Computed values

ferroelectric orthorhombic hafnium oxide, +3% [100] uniaxial strain, lateral dimensions fixed by PBE → hole effective mass (harmonic mean over directions) 2.250 mₑ, strain-induced change in total energy 8.168 meV/atom, uniaxial tensile stress (negative in compression) 6.859 GPa
RuRh [#12], (100) biaxial strain, ε = +0.8% by PBE → longest Ru–neighbour distance in the first coordination sphere 2.750 angstrom, strain perpendicular to the (100) plane -0.364 %
KNa2PS4 [I-42m], on the lattice of KAg2PS4 by MACE-MPA-0 (machine-learned potential) → lowest zone-center optical phonon frequency (negative if imaginary) 33.86 cm^-1
K2PdCl4 [P4/mmm], +1.5% biaxial strain in the (001) plane by r2SCAN (remark: without LO-TO splitting) → maximum zone-center phonon frequency (no LO-TO splitting) 320 cm^-1 [measured: unstrained K2PdCl4 (P4/mmm): highest zone-centre phonon = 332 cm⁻¹ (powder, far-infrared spectrum)]
MgCd$_{3}$S$_{2}$Se$_{2}$ [#38], (010) biaxial strain, ε = -2.4% by SevenNet-0 (machine-learned potential) → cell volume per atom 26.6 Å³ per atom
Ta$_{5}$WN$_{6}$ [#25] by LDA → density of states within about 0.4 eV of the Fermi energy 0.206 states/eV per atom
Ag$_{2}$NiMn$_{3}$O$_{8}$ [#186] by PBE+U → cell volume per atom 11.6 Å³ per atom
CdHgTe$_{2}$ [#156], (0001) biaxial strain, ε = +0.5% by Stillinger-Weber (force field) → cell volume per atom 34.0 Å³ per atom
TlCdVF$_{7}$ [#63] by PBE+U → net magnetization 0.10 Bohr magnetons per atom
VMoN$_{2}$ [#187] by PBEsol → density of states within about 0.2 eV of the Fermi energy 0.518 states/eV per atom
tetragonal lead titanate [#99], under 8 GPa pressure by GLLB-SC → hole effective mass (harmonic mean over directions) 0.537 mₑ
MgAl2S2Se2 [R-3m], -2.4% biaxial strain in the (0001) plane by PBE+D3(BJ) → lowest zone-center optical phonon frequency (negative if imaginary) 39.75 cm^-1
GaTe, sheet by r2SCAN (remark: without LO-TO splitting) → maximum zone-center phonon frequency (no LO-TO splitting) 290 cm^-1
MgVOs$_{2}$C$_{4}$ [#99] by PET-OMAD-S (machine-learned potential) → cell volume per atom 11.4 Å³ per atom
CuZnO$_{2}$ [#187] by PBEsol (remark: doubtful: it includes the strain energy of another functional's geometry) → formation enthalpy -0.90 eV per atom
L10 CoPt [P4/mmm], spins alternating (100) planes by PBE → density of states within about 0.4 eV of the Fermi energy 1.556 states/eV per atom, largest on-site spin moment 1.766 Bohr magnetons, energy relative to the ferromagnetically initialized state 108.1 meV per Co atom [measured: CoPt (P4/mmm): ordered moment = 1.7 μB (for Co, on a powder)]
AlB$_{2}$As$_{3}$ [#156] by rVV10 → cell volume per atom 17.9 Å³ per atom
KNaAgI$_{3}$ [#25] by PET-MAD-S 1.6 (machine-learned potential) → formation enthalpy -1.24 eV per atom
rock-salt YSb [Fm-3m] by SCAN → cell volume per atom 29.5 Å³ per atom [measured: volume = 29.28 Å³/atom (diffraction)]
Sr$_{2}$RuZrO$_{6}$ [#123], under 8 GPa pressure by vdW-DF-cx → net magnetization 0.02 Bohr magnetons per atom
Pd$_{3}$Bi$_{2}$Se$_{2}$ [#12], (010) biaxial strain, ε = +2% by MACE-MPA-0 (machine-learned potential) → cell volume per atom 23.1 Å³ per atom
SnCdSeTe [#6] by rVV10 → calculated energy gap 0.00 eV
Nb3Mo3Al2 [R32], -2% biaxial strain in the (0001) plane by revPBE → cell volume per atom 16.2 Å³ per atom
Mn$_{2}$SbNbO$_{7}$ [#46] by PBE+U → cell volume per atom 13.1 Å³ per atom
GeIn$_{3}$SbSe$_{7}$ [#156] by rev-vdW-DF2 → formation enthalpy -0.40 eV per atom
Zn3Sb2S2Cl8 [C2/m] by PBEsol → effective mass of electrons 0.72 mₑ
NaCl-type cesium bromide by r2SCAN (remark: without LO-TO splitting) → maximum zone-center phonon frequency (no LO-TO splitting) 74 cm^-1 [measured: CsBr (Pm-3m): highest zone-centre phonon = 76.39 cm⁻¹ (measured phonon dispersion)]
Sn3Ge3As8 [R-3m], at 1 GPa by r²SCAN+D3(BJ)-ATM → calculated energy gap 0.00 eV
Ga2S2Te [I41md] by revPBE (remark: doubtful: it includes the strain energy of another functional's geometry) → formation enthalpy -0.56 eV per atom
WReS$_{4}$, 2D form, +1% equibiaxial in-plane strain by PBEsol → calculated energy gap 0.00 eV
ScInGa$_{2}$O$_{6}$ [#146], (0001) biaxial strain, ε = -0.75% by PBEsol → effective mass of electrons 0.29 mₑ
rock-salt zinc telluride [#225] by LDA → cell volume per atom 22.3 Å³ per atom [measured: ZnTe (F-43m): volume = 28.22 Å³/atom (diffraction)]